First-principles data

formula	space group	functional	remark	volume [Å³ per atom]	measured
Al2S3 (aluminium sulfide)	R-3c, no. 167	PBEsol+D3	-	16.9	-
AuHf	Pmma, no. 51	hybrid DFT (HSE06)	doubtful: it relaxed to a cell whose proportions differ from the given one's by over 8%	19.5	-
GdFeO3-type lanthanum titanium trioxide	-	r2SCAN+D3(BJ)-ATM	-	12.2	volume 12.52 Å³/atom (diffraction)
La2MnGaO6	R-3	CHGNet 0.3.0 (machine-learned potential)	-	12.4	-
SnAgFrCl5F	P1, no. 1	PET-MAD-S 1.6+D3(BJ) (machine-learned potential)	doubtful: it relaxed to a cell whose proportions differ from the given one's by over 8%	28.7	-
Pd3Cu3TiY	Pm, no. 6	HSE12s	-	15.5	-
PdPS (palladium phosphide sulfide)	P2_13, no. 198	DFT (PBEsol)	-	16.2	-
InAu4Sb	F-43m, no. 216	PET-MAD-S 1.6 (machine-learned potential)	-	20.6	-
Zr2Se3	R-3	DFT (r2SCAN)	-	23.7	-
Zr2O	Pnnm, no. 58	DFT (r2SCAN)	-	15.9	-
Hg3SeTe2	Cm, no. 8	DFT (r2SCAN)	-	33.5	-
Bi8AuNi3	R-3, no. 148	MACE-MPA-0 (machine-learned potential)	-	25.2	-
SnHgLa4Mg2	Pmmm, no. 47	DFT (r2SCAN)	-	30.8	-
HgAu2SiSTeSe2	Cm, no. 8	DFT (r2SCAN)	doubtful: it relaxed to a cell whose proportions differ from the given one's by over 8%	26.5	-
SnZrO4	I-4m2, no. 119	DFT (r2SCAN)	-	14.1	-
AlGaInN3	Imm2, no. 44	DFT (PBEsol)	-	12.3	-
Pt2Ta	Pnma, no. 62	DFT (r2SCAN)	-	15.9	Pt2Ta (Cmcm): volume 15.90 Å³/atom (diffraction)
CuRhTi6	I4/mmm, no. 139	DFT (r2SCAN)	-	15.7	-
MnSrF6	R-3m, no. 166	PBEsol+U	-	12.3	-
K2BeGeCl6	R3	DFT (PBEsol)	doubtful	29.4	-
Pb4Sr2O4BrCl3	P1, no. 1	r2SCAN+rVV10	-	24.3	-
PtPd5B4	C2, no. 5	MS-B86bl	-	12.0	-
Mo2CoRh3Cu2	C222	DFT (PBEsol)	doubtful: it relaxed to a cell whose proportions differ from the given one's by over 8%	13.0	-
Al3Mo2V2	R-3m, no. 166	DFT (PBEsol)	-	14.2	-